Crystal & Space group & Functional & Remark & Energy of formation [eV/atom] & experimental value \\
\hline
MnGeP2 & I-42d & BLYP & - & -0.14 & - \\
Rb2CuCl4 & Cmce & optB86b-vdW & - & -1.56 & - \\
defect chalcopyrite HgIn2Te4 & I-4 & HSE06+D3 & - & -0.35 & - \\
CaIrO3 & Cmcm & r2SCAN+D4 & - & -1.93 & - \\
rhombohedral LaAlO3 & R-3c & RPBE & - & -3.07 & formation enthalpy = -1801.6 kJ/mol (perovskite, 298 K) \\
rock-salt NaF & Fm-3m & vdW-DF-cx & - & -2.78 & formation enthalpy = -573.6 kJ/mol (villiaumite, 298 K) \\
K2PdSe10 & Pbam & RPBE & it relaxed far from the starting structure & -0.38 & - \\
Mg2Cu & Fddd & r2SCAN & - & -0.10 & formation enthalpy = -28.8 kJ/mol, or -0.0995 eV/atom (298 K) \\
NdIr2 & Fd-3m & vdW-DF2 & - & -0.81 & formation enthalpy = -202.8 kJ/mol (powder, direct synthesis calorimetry) \\
Heusler Pd2TiSn & Fm-3m & r2SCAN+rVV10 & - & -0.63 & - \\
KFeO2 & Pbca & BEEF-vdW, with its ensemble's spread & - & -1.60 & formation enthalpy = -691 kJ/mol (298 K, thermochemical tables) \\
calcite-type MgCO3 & - & r2SCAN+D4 & - & -2.25 & formation enthalpy = -1096 kJ/mol (trigonal) \\
CoP & Pnma & optB88-vdW & - & -0.55 & formation enthalpy = -125.5 kJ/mol (rhomb, 298 K) \\
spinel CdFe2O4 & Fd-3m & revTPSS & - & -1.15 & formation enthalpy = -1065 kJ/mol (298 K) \\
Mo2N & I4_1/amd & r2SCAN+rVV10 & - & -0.37 & formation enthalpy = -69.61 kJ/mol (powder, 298 K, combustion calorimetry) \\
RbAg2SbS4 & P3_221 & revPBE+D3 & - & -0.36 & - \\
CdSiO3 & P21/c & revPBE+D3 & - & -2.07 & formation enthalpy = -1189 kJ/mol, or -2.465 eV/atom (monoclinic, 298 K) \\
LiBa4Ga5Se12 & P-421c & PBEsol & - & -1.22 & - \\
orthorhombic Ba2SiO4 & Pnma & revPBE+D3 & - & -3.02 & formation enthalpy = -2287.8 kJ/mol, or -3.3874 eV/atom (298 K) \\
B2 GdRh & - & PBE+D3 & - & -0.78 & formation enthalpy = -144.8 kJ/mol (powder, direct synthesis calorimetry) \\
VOCl & Pmmn & PBE & - & -1.81 & formation enthalpy = -607 kJ/mol (298 K) \\
Sc5Ga3 & P6_3/mcm & r2SCAN+D3 & - & -0.60 & formation enthalpy = -475.2 kJ/mol (powder, 298 K, direct synthesis calorimetry) \\
omeiite (OsAs2) & - & vdW-DF2 & - & -0.04 & - \\
FePS3 & C2/m & r2SCAN0 & - & -0.65 & - \\